DFT results

compound	space group	system	observed	functional	remark	formation energy [eV per atom]
W6ReMo	P2/m	1 + 1 superlattice	-	PW91	-	0.02
WMoSe4	P-6m2	-	-	PET-OMat-S+D3(BJ) (machine-learned potential)	-	-0.62
AgSn	No. 166	-	-	DFT (r2SCAN)	-	0.13
ordered GaAlSe1.5S1.5	No. 1	2/2 SL	-	WC	doubtful: it includes the strain energy of another functional's geometry	-0.80
CaSrSi	Pnma	-	-	DFT-PBE	-	-0.36
SnSiO4	P-421m	-	-	DFT-PBEsol	-	-2.19
LiBiS2	P4/mmm	-	-	DFT (r2SCAN)	-	-0.79
ordered AlSb0.5As0.5	No. 115	1/1 SL	-	DFT-PBE	-	-0.30
TaNbCTe	No. 44	-	-	DFT-PBE	-	0.00
ZrTiSi2	Pmn21	-	-	PET-MAD-S 1.6 (machine-learned potential)	-	-0.88
NaAgCl2	No. 129	2/2 SL	-	DFT (r2SCAN)	-	-1.36
ordered Ta0.5Nb1.5CN	No. 25	2/2 SL	-	MACE-MPA-0 (machine-learned potential)	-	-0.78
NbGa3	No. 139	-	-	PET-OMat-S (machine-learned potential)	-	-0.29
hexagonal LaBr3	-	-	formation enthalpy -904.3 kJ/mol (298.15 K, quoted from Cordfunke and Konings' critical assessment)	DFT (r2SCAN)	-	-2.45
CdSeO4	No. 63	-	CdSeO4 (phase not stated): formation enthalpy -151.3 kcal/mol, or -1.094 eV/atom (298 K)	MACE-MPA-0 (machine-learned potential)	-	-1.03
ZrWSn2S8	No. 12	-	-	PET-OMat-S (machine-learned potential)	-	-0.66